When substitutional In on the Ga site (InGa) (site 3 of 4) in Ga6PSb5 [Pmm2] (1 in 24) is calculated with HSE06, the calculated width of the largest electronic gap close to EF is 0.552 eV and the calculated energy gap between occupied and unoccupied states is 0.552 eV.
We ran HSE06 on a neutral vacancy on the N sublattice (VN) (site 4 of 6) in In3Ga5N8 [Cm] (32-atom cell) and found that its calculated width of the largest electronic gap close to EF is 2.426 eV and its calculated energy gap between occupied and unoccupied states is 0.000 eV.
When Na4LiI5 [R-3m] is calculated with r2SCAN+D4, the calculated width of the largest electronic gap close to EF is 4.491 eV and the calculated energy gap between occupied and unoccupied states is 4.491 eV.
When substitutional Co on the W site (CoW) in wolframite-type magnesium tungsten oxide [P2/c] (25% Co) is calculated with HSE06, the calculated width of the largest electronic gap close to EF is 2.423 eV, the calculated energy gap between occupied and unoccupied states is 2.423 eV, the net magnetic moment of the simulation cell (spin only) is 3 μB and the maximum spin magnetic moment on a single atom is 1.072 μB. Experimentally, undoped MgWO4 (wolframite, monoclinic, P2/c) has a band gap of 4.06 eV.